DFT results

La2NiSnO6 [P21/c]
functional: r2SCAN+U
volume: 12.9 Å3/atom

NiScGa15Sn7O40 [Pm], (021) surface plane, spin polarization neglected
functional: r2SCAN meta-GGA
E_surf: 0.98 J/m2

SnGe4Si [P42/n]
functional: r2SCAN+rVV10
bulk elastic modulus: 66 GPa

Mg3HfSn4I18 [P3]
functional: HSE06 hybrid DFT
volume: 44.8 Å3/atom

HfCoP [Pnma], (210) surface plane
functional: r2SCAN meta-GGA
r2SCAN molecular adsorption energy of N2: -0.95 eV

Zn3GaOF7 [Imm2]
functional: HSE06 hybrid DFT
calculated energy gap: 4.54 eV

La2O(O2)2 [C2/m], (001) surface
functional: r2SCAN meta-GGA
E_surf: 0.58 J/m2

Sc3InO2 [Pmmn], (012) surface plane
functional: r2SCAN meta-GGA
work function: 3.70 eV

LiPr2TaO6 [P21/c], (10-1) surface
functional: r2SCAN meta-GGA
E_surf: 1.05 J/m2

InVO4 [P-1]
functional: r2SCAN+rVV10
volume: 10.9 Å3/atom
measured: InVO4 (Cmcm): volume 13.53 Å³/atom (diffraction)

beryllium silicon nitride (BeSiN2) [P-4m2], (113) surface plane
functional: r2SCAN meta-GGA
E_surf: 3.11 J/m2

Hg8Cd7PdO16 [P21/c], no spin
functional: HSE06 hybrid DFT
calculated direct gap Eg^dir: 1.56 eV
crystal density: 8.64 g cm⁻³

TlAg3CdTiO6 [P-6c2]
functional: r2SCAN meta-GGA
optical dielectric constant calculated with r2SCAN: 6.22

Cr4Sb2O9 [C2/c]
functional: r2SCAN+U
surface energy weighted by Wulff facet area fractions: 0.90 J/m2
fraction of the Wulff shape covered by the predominant {hkl} family: 52 %
flatness of the equilibrium crystal shape: 2.2
equilibrium crystal shape (ECS) elongation: 1.01
5 nm particle formation energy: -1.944 eV/atom

γ-tritin tetranitride
functional: DFT (PBEsol)
bulk elastic modulus: 177 GPa
measured: bulk modulus 158 GPa (powder, high-pressure X-ray diffraction in argon)

Lu2MoO6 [C2/c], (42-1) surface plane
functional: r2SCAN meta-GGA
E_surf: 0.88 J/m2

Fe4GaBi [P-62m]
functional: r2SCAN meta-GGA
volume: 16.6 Å3/atom

BaSb2O4 [C2]
functional: r2SCANh
volume: 20.3 Å3/atom

Tl3In3Al2S8 [Cc]
functional: HSE06 hybrid DFT
calculated energy gap: 2.36 eV

TiNiH3 [Cmcm]
functional: r2SCAN meta-GGA
ΔEf: -0.35 eV/atom

Cs4ZnSe3 [P-1], (001) surface
functional: r2SCAN+rVV10
valence band maximum below the vacuum level: 2.83 eV

monoclinic lanthanum monosilicate, (010) surface plane
functional: r2SCAN meta-GGA
E_surf: 0.89 J/m2

Ca3BiCuTi3O12 [P1]
functional: r2SCAN meta-GGA
ΔEf: -2.79 eV/atom

SrNb6O16 [Cm], He interstitial
functional: r2SCAN meta-GGA
Eb of one added He atom: -0.18 eV
partial atomic volume of a single added He atom: 1.1 Å3
Δμ_tot of the cell upon incorporation of a single He atom: 0.00 μ_B

ThZrO4 [Fd-3m], (110) surface plane
functional: r2SCAN meta-GGA
E_surf: 1.09 J/m2

Sc6TaTe7I7 [P-3]
functional: r2SCAN+D4
remark: the magnetic order is undecided
highest magnetic moment on any atom: 1.09 μ_B
saturation magnetization: 0.00 T

Na15Mg4Al7Sn4O30 [C2]
functional: r2SCAN meta-GGA
G-modulus: 86 GPa
Young's modulus E: 211 GPa

Na2InGaSe4 [P2/m]
functional: HSE06 hybrid DFT
calculated direct gap Eg^dir: 1.70 eV
calculated Eg^SOC: 1.69 eV
crystal density: 4.64 g cm⁻³
decomposition energy (negative if stable): 50 meV atom⁻¹

Cu7InAl6O14 [R-3], (12-32) surface
functional: r2SCAN meta-GGA
E_surf: 0.96 J/m2

Nd2Bi2Ti3O12 [Aea2]
functional: HSE06 hybrid DFT
remark: 4f levels left out
calculated energy gap: 3.66 eV
measured: Nd2Bi2Ti3O12 (phase not stated): optical gap 4.13 eV (film)

iron rhodium (FeRh) [P4/nmm]
functional: r2SCAN meta-GGA
highest magnetic moment on any atom: 3.16 μ_B
saturation magnetization: 1.80 T
magnitude of the spin polarization at the Fermi level: 46 %
energy change from FM to the most stable non-FM ordering: 16 meV per magnetic atom
measured: FeRh (CsCl-type, Pm-3m): saturation moment per atom 1.85 μB (polycrystal, 52.0 at.% Rh; high-temperature ferromagnetic phase, extrapolated to 0 K, magnetization); FeRh (ordered, Pm-3m): ordered moment 3.1 μB (for Fe, ferromagnetic phase, approximate)

Cd3SeS2 [Immm]
functional: HSE06 hybrid DFT
calculated energy gap: 0.70 eV